Simulation summary

We ran GW (G0W0 from HSE06) on Sn2SeTe (Pmn21) and found that its theoretical electronic band gap is 0.80 eV.
When MgZnO2 (I-42d, No. 122) (biaxially strained by +1.5% in the (001) plane) is calculated with r2SCAN-L, the theoretical electronic band gap is 2.17 eV. As measured, MgZnO2 (alloy, P63mc) has a band gap of 4.5 eV (film).
When Hf3Se4Te2 (C2/m, No. 12) (under an applied pressure of 1.5 GPa) is calculated with HSE06+D3(BJ), the theoretical electronic band gap is 0.32 eV.
When FePd5Sb (P4/mmm, No. 123) (uniaxial strain ε = -2.25% along [110]) is calculated with AM05, the theoretical electronic band gap is 0.00 eV.